r2SCAN gives TiWCo4 in R-3m a density of 10.46 g/cm³, a mean distance to the nearest neighbour of 2.474 Å, a lattice constant a of 4.707 Å, a lattice constant c of 23.21 Å and a mean distance from the W site to its 16 nearest neighbours of 2.792 Å.
PBE gives PdPt in P-3m1 (on the lattice of PdNi) a density of states within about 0.2 eV of the Fermi level of 1.972 states/eV per atom, a mean Fermi velocity of 2.724 10⁵ m/s, a Drude plasma energy (mean over directions) of 6.830 eV, a Drude plasma energy (in the basal plane) of 6.694 eV, a Drude plasma energy (along c) of 7.096 eV and a resistivity times mean free path, ρλ (mean over directions) of 4.200 10⁻¹⁶ Ω m².
PBE+D3(BJ) gives ceria (CeO$_2$) (-1% uniaxial strain along [110]) an energy relative to the unstrained cell of 0.692 meV/atom and a uniaxial stress, positive in tension of -1.674 GPa.
r2SCAN gives 4H-germanium (-1.5% biaxial strain in the (10-10) plane) (remark: doubtful: the gap is so narrow that the bands may be crossed or inverted) a calculated band gap of 0.1 eV.
PBE gives RuCoNi$_2$Si$_8$ in Cmmm (+1.5% biaxial strain in the (001) plane) a volume of 14 Å³ per atom.
PBE gives Rb$_2$P$_3$ in Fmmm (on the lattice of Rb2As3) a shear modulus (Hill average) of 5.29 GPa, a Young's modulus (Hill average) of 12.71 GPa, a Poisson's ratio (Hill average) of 0.202, a longitudinal speed of sound in a polycrystal of 2.453 km/s and a transverse speed of sound in a polycrystal of 1.499 km/s.
PBEsol predicts that ordered Cd$_{0.25}$Mg$_{0.75}$S in P3m1 has a mean electron mass of 0.25 electron masses.
PBEsol predicts that B1 zinc oxide (+2% uniaxial strain along [110], other dimensions held) has a mean distance to the nearest neighbour of 2.137 Å, a shortest distance from O to its first shell of neighbours of 2.137 Å and a longest distance from O to its first shell of neighbours of 2.158 Å.
rev-vdW-DF2 predicts that boron phosphide (BP) in P$\bar{6}$m2 has a volume of 16 Å³ per atom. As measured, BP (F-43m) has a volume of 11.68 Å³/atom (diffraction).
PBE+D3 gives indium monosulfide (InS) in R3m a calculated band gap of 0.7 eV. Experimentally, InS (Pnnm) has a band gap of 1.9 eV (single crystal, 300 K, optical measurements).
rSCAN predicts that an isolated sheet of niobium ditelluride (NbTe$_2$) (+2.4% biaxial strain in its plane) has a work function of 5.3 eV.
SevenNet-l3i5 (machine-learned potential) gives In2Ga3P5 in C2 a lowest optical phonon at the zone centre (negative if imaginary) of 83.44 cm⁻¹.
EAM (force field) predicts that L10 AuCu (-2% biaxial strain in the (001) plane) (remark: doubtful: it relaxed to a cell whose proportions differ from the given one's by over 8%) has an energy relative to the unstrained cell of 2.813 meV/atom and a mean in-plane stress, positive in tension of -1.741 GPa.
LDA predicts that ordered Ga$_{0.5}$Al$_{0.5}$As$_{0.5}$Sb$_{0.5}$ in P3m1 has a mean electron mass of 0.13 electron masses.
HSE03 predicts that Mg$_3$GeZn$_2$O$_6$ in P3m1 has a calculated smallest direct gap of 1.862 eV.
PBE gives Pb$_3$SnTi$_2$O$_9$ in P4/mmm a lattice constant a of 4.029 Å, a lattice constant c of 12.02 Å, a density of 8.342 g/cm³ and a mean distance to the nearest neighbour of 2.148 Å.
rigid-ion Morse (force field) gives NiO in R-3m (+1% uniaxial strain along [11-20]) an energy relative to the unstrained cell of 0.815 meV/atom and a uniaxial stress, positive in tension of 2.819 GPa.
LDA predicts that titanium aluminide (TiAl) in P$\bar{6}$m2 (-1% biaxial strain in the (0001) plane) has a lowest optical phonon at the zone centre (negative if imaginary) of 188.7 cm⁻¹.
r2SCAN predicts that BAlAsSb in R3m (remark: doubtful: it includes the strain energy of another functional's geometry) has an energy of formation of -0.1 eV per atom.
GFN1-xTB (tight binding) gives ordered W$_{0.5}$Mo$_{0.5}$Se$_2$ in Pmmn (-4.5% uniaxial strain along [001], other dimensions held) (remark: without LO-TO splitting) a top optical phonon of 314 cm⁻¹.
PBE+D3(BJ) gives Ga4Se3S in P3m1 a lattice constant a of 3.729 Å, a lattice constant c of 15.72 Å, a density of 4.805 g/cm³, a mean distance to the nearest neighbour of 2.436 Å, a shortest distance from Ga to its first shell of neighbours of 2.384 Å and a longest distance from Ga to its first shell of neighbours of 2.465 Å.
PBEsol predicts that MoCrGe2S2 in P2/m (-1.5% biaxial strain in the (001) plane) has a net moment of 0.0 μB per atom.
r2SCAN predicts that BaSrTi2O6 in Cm (+1.5% shear strain between [100] and [010]) has an energy relative to the unstrained cell of 0.246 meV/atom and a shear stress of 0.514 GPa.
PET-OMAD-S (machine-learned potential) predicts that Ag$_6$ZnSn in Pmm2 (+2.4% biaxial strain in the (100) plane) has an energy relative to the unstrained cell of 8.371 meV/atom and a mean in-plane stress, positive in tension of 3.145 GPa.
PBE+D3(BJ) gives ordered InSe$_{0.75}$S$_{0.25}$ in P3m1 a hole mass (harmonic mean over directions) of 0.142 m_e, a shear modulus (Hill average) of 15.28 GPa, a Young's modulus (Hill average) of 38.69 GPa, an elastic constant C11 of 65.21 GPa and an elastic constant C12 of 22.79 GPa.
HSE06@PBE gives Janus SnSSe in P3m1 a calculated band gap of 1.5 eV. In the lab, SnSSe (alloy, P-3m1) shows a band gap of 1.59 eV (nanostructure, diffuse reflectance).
PBEsol gives ε-FeSi-type nickel monosilicide (-1.2% biaxial strain in the (001) plane) a calculated band gap of 0.0 eV. Experiment gives unstrained NiSi (Pnma) a band gap of 0 eV (metallic, no gap).
r2SCAN predicts that YSc$_2$AlN$_4$ in I$\bar{4}$m2 (+1.5% biaxial strain in the (001) plane) has a calculated smallest direct gap of 0.777 eV.
PBEsol gives TbAl4 in Imma a density of states within about 0.2 eV of the Fermi level of 1.630 states/eV per atom, a spin polarisation near the Fermi level of -81.67 % and a largest spin moment on one atom of 5.903 μB.
PBEsol+D3(BJ) gives Al$_5$InN$_6$ in P31m (+3% biaxial strain in the (0001) plane, other dimensions held) an energy relative to the unstrained cell of 27.86 meV/atom and a mean in-plane stress, positive in tension of 12.89 GPa.
PBEsol predicts that B19′ NiTi has a density of states within about 0.2 eV of the Fermi level of 0.719 states/eV per atom and a mean Fermi velocity of 1.988 10⁵ m/s.
HSE06@PBE gives ordered W$_{0.5}$Mo$_{0.5}$Te$_2$ in P$\bar{3}$m1 (+2% uniaxial strain along [0001]) a calculated band gap of 1.1 eV.